First-principles data

- XeC2O4F2 (#12), -1.5% biaxial strain in the (100) plane: HSE06+D3(BJ) volume 18.0 Å³ per atom
- Ti2PSb (P63/mmc), +1% uniaxial strain along [11-20]: HSE12s volume 17.6 Å³ per atom
- NbNi4 (I4/m): LDA volume 11.3 Å³ per atom
- Ta4CoCu3Al4 (#38), at 10 GPa: GGA-PBEsol volume 13.4 Å³ per atom
- Cu3Al5 (C2/m): GGA-PBEsol volume 14.1 Å³ per atom
- Pd2CuGa (#123), -1.6% biaxial strain in the (001) plane: HSE volume 13.7 Å³ per atom
- La2CrAlO6 (#123): AM05 (remark: not the ground state) volume 11.1 Å³ per atom
- Ir6LiAl5 (#65): GGA-PBEsol volume 13.1 Å³ per atom
- B2 NiHf (Pm-3m): GGA-PBEsol volume 15.4 Å³ per atom
- La3Ag3Bi4 (#220): r²SCAN volume 28.2 Å³ per atom
- NbMnC (P-62m): GGA-PBEsol volume 10.2 Å³ per atom
- ZrSeTe (I212121), +0.5% uniaxial strain along [010]: GGA-PBEsol volume 34.3 Å³ per atom
- SnGe3Si10 (#160), +1% biaxial strain in the (0001) plane: PET-OMat-S (machine-learned potential) volume 22.3 Å³ per atom
- CaZrSiGeO7 (P1): SG4 volume 13.0 Å³ per atom
- S2As2O9 (P21/c): MACE-MPA-0+D3(BJ) (machine-learned potential) volume 14.6 Å³ per atom [lab value: volume 14.13 Å³/atom (diffraction)]
- 2H-vanadium disulfide (#194): rev-vdW-DF2 volume 17.0 Å³ per atom